{"formula": "rhombohedral ScBi2FeO6", "sg": "R3", "case": "neutral iron-on-bismuth antisite defect (FeBi) (site 2 of 2), 30-atom cell", "xc": "DFT-LDA", "remark": "not the ground state", "calculated width of the largest electronic gap close to EF [eV]": 0.536, "calculated energy of the lowest unoccupied state relative to the highest occupied state [eV]": 0.536}
{"formula": "tetragonal ZrO2", "case": "neutral zirconium vacancy (VZr), under -1.2% of biaxial strain in the (001) plane, 24-atom cell", "xc": "HSE06@PBE", "calculated width of the largest electronic gap close to EF [eV]": 3.422, "calculated energy of the lowest unoccupied state relative to the highest occupied state [eV]": 1.381, "total magnetization of the cell [μ_B]": 4, "max. atomic spin moment ms [μ_B]": 0.406, "experimental value": "undoped ZrO2 (tetragonal, P42/nmc): band gap = 5.8 eV"}
{"formula": "trigonal Cd6SSe4Te", "sg": "P3m1", "xc": "r2SCAN meta-GGA", "calculated width of the largest electronic gap close to EF [eV]": 0.372, "calculated energy of the lowest unoccupied state relative to the highest occupied state [eV]": 0.372}
{"formula": "rhombohedral InF3", "sg": "R-3c", "xc": "PBEsol0", "calculated width of the largest electronic gap close to EF [eV]": 7.065, "calculated energy of the lowest unoccupied state relative to the highest occupied state [eV]": 7.065, "experimental value": "band gap = 8.2 eV"}
{"formula": "ilmenite-type MnNiO3", "sg": "R-3", "xc": "r2SCAN meta-GGA", "calculated width of the largest electronic gap close to EF [eV]": 1.743, "calculated energy of the lowest unoccupied state relative to the highest occupied state [eV]": 1.743, "experimental value": "MnNiO3 (rhombohedral, R-3): band gap = 2.2 eV (nanostructure, UV-visible absorption)"}
{"formula": "rhombohedral InGaAl3As5", "sg": "R3m", "case": "indium-site tin (SnIn), 1 in 4", "xc": "DFT (PBE)", "calculated width of the largest electronic gap close to EF [eV]": 0.399, "calculated energy of the lowest unoccupied state relative to the highest occupied state [eV]": 0.000}
{"formula": "wurtzite AlP", "sg": "P6_3mc", "case": "phosphorus-site silicon (SiP), 1 in 18", "xc": "rSCAN", "remark": "doubtful: the moment doesn't fit the electron count, so bands are partly filled on this k-mesh", "calculated width of the largest electronic gap close to EF [eV]": 1.872, "calculated energy of the lowest unoccupied state relative to the highest occupied state [eV]": 0.000, "experimental value": "undoped AlP (F-43m): band gap = 2.43 eV"}
{"formula": "orthorhombic Hf2SnSiO8", "sg": "Cmm2", "case": "neutral oxygen vacancy (VO) (site 4 of 4), 24-atom cell", "xc": "r2SCAN meta-GGA", "calculated width of the largest electronic gap close to EF [eV]": 2.215, "calculated energy of the lowest unoccupied state relative to the highest occupied state [eV]": 2.215}
{"formula": "monoclinic GaAlN2", "sg": "Cm", "case": "neutral gallium vacancy (VGa) (site 1 of 3), 36-atom cell", "xc": "HSE06+D3(BJ)-ATM", "calculated width of the largest electronic gap close to EF [eV]": 2.044, "calculated energy of the lowest unoccupied state relative to the highest occupied state [eV]": 0.795, "total magnetization of the cell [μ_B]": 3, "max. atomic spin moment ms [μ_B]": 0.526}
{"formula": "CdZnSnGeO6", "sg": "R3", "xc": "PBEsol+D3(BJ)", "calculated width of the largest electronic gap close to EF [eV]": 1.418, "calculated energy of the lowest unoccupied state relative to the highest occupied state [eV]": 1.418}
{"formula": "rhombohedral Al2B3N5", "sg": "R3m", "case": "neutral boron vacancy (VB) (site 3 of 3), 40-atom cell", "xc": "HSEsol", "remark": "doubtful: the moment doesn't fit the electron count, so bands are partly filled on this k-mesh", "calculated width of the largest electronic gap close to EF [eV]": 1.456, "calculated energy of the lowest unoccupied state relative to the highest occupied state [eV]": 0.000, "total magnetization of the cell [μ_B]": 1.5, "max. atomic spin moment ms [μ_B]": 0.569}
{"formula": "triclinic Mg2CdHgTe4", "sg": "P1", "xc": "HSE06@PBE", "calculated width of the largest electronic gap close to EF [eV]": 1.834, "calculated energy of the lowest unoccupied state relative to the highest occupied state [eV]": 1.834}
{"formula": "HfSe2", "case": "2D sheet", "xc": "HSE06+D3(BJ)-ATM", "calculated width of the largest electronic gap close to EF [eV]": 1.145, "calculated energy of the lowest unoccupied state relative to the highest occupied state [eV]": 1.145}
{"formula": "LaYAl2O6", "sg": "R32", "xc": "r2SCAN meta-GGA", "calculated width of the largest electronic gap close to EF [eV]": 5.133, "calculated energy of the lowest unoccupied state relative to the highest occupied state [eV]": 5.133}
{"formula": "hexagonal InGaO3", "sg": "P6_3/mmc", "xc": "PBE+D3", "calculated width of the largest electronic gap close to EF [eV]": 1.251, "calculated energy of the lowest unoccupied state relative to the highest occupied state [eV]": 1.251, "experimental value": "InGaO3 (β-Ga2O3 type, C2/m): band gap = 3.3 eV (approximate)"}
{"formula": "orthorhombic PbSrHfTiO6", "sg": "Pmm2", "case": "oxygen-site fluorine (FO) (next to 2 Hf), 8.33% F", "xc": "DFT (PBE)", "calculated width of the largest electronic gap close to EF [eV]": 2.930, "calculated energy of the lowest unoccupied state relative to the highest occupied state [eV]": 0.000}
{"formula": "α-CaAlF5", "sg": "C2/c", "xc": "r2SCAN0", "calculated width of the largest electronic gap close to EF [eV]": 10.61, "calculated energy of the lowest unoccupied state relative to the highest occupied state [eV]": 10.61}
{"formula": "CdMg3O4", "sg": "P-4m2", "xc": "HSE06 hybrid DFT", "calculated width of the largest electronic gap close to EF [eV]": 3.249, "calculated energy of the lowest unoccupied state relative to the highest occupied state [eV]": 3.249}
{"formula": "hexagonal WMo3S8", "sg": "P-6m2", "xc": "DFT-LDA", "calculated width of the largest electronic gap close to EF [eV]": 0.731, "calculated energy of the lowest unoccupied state relative to the highest occupied state [eV]": 0.731}
{"formula": "cubic Zn4TeSe3", "sg": "P-43m", "case": "tellurium-site sulfur (STe), 1 in 4", "xc": "PBE0@PBE", "calculated width of the largest electronic gap close to EF [eV]": 2.809, "calculated energy of the lowest unoccupied state relative to the highest occupied state [eV]": 2.809}
{"formula": "monoclinic Na3BiO4", "sg": "P2/c", "case": "neutral sodium vacancy (VNa) (site 3 of 3), 32-atom cell", "xc": "HSE06+D3(BJ)", "remark": "doubtful", "calculated width of the largest electronic gap close to EF [eV]": 1.964, "experimental value": "undoped Na3BiO4 (monoclinic, P2/c): band gap = 2.61 eV (powder)"}
{"formula": "trigonal InGa7N8", "sg": "P3m1", "case": "neutral indium-on-gallium antisite defect (InGa) (site 7 of 7), 48-atom cell", "xc": "DFT-LDA", "calculated width of the largest electronic gap close to EF [eV]": 0.936, "calculated energy of the lowest unoccupied state relative to the highest occupied state [eV]": 0.936}
{"formula": "Al2PAs", "sg": "R3m", "case": "Zn substituting for Al (next to 3 As and 1 P), under -1% of biaxial strain in the (0001) plane ({111} on the underlying cubic axes), 1 in 14", "xc": "DFT (PBEsol)", "calculated width of the largest electronic gap close to EF [eV]": 1.060, "calculated energy of the lowest unoccupied state relative to the highest occupied state [eV]": 0.000}
{"formula": "tetragonal Bi2O2Se", "sg": "I4/mmm", "case": "neutral selenium self-interstitial (Se_{i}), 25-atom cell", "xc": "DFT (PBEsol)", "calculated width of the largest electronic gap close to EF [eV]": 0.690, "calculated energy of the lowest unoccupied state relative to the highest occupied state [eV]": 0.690}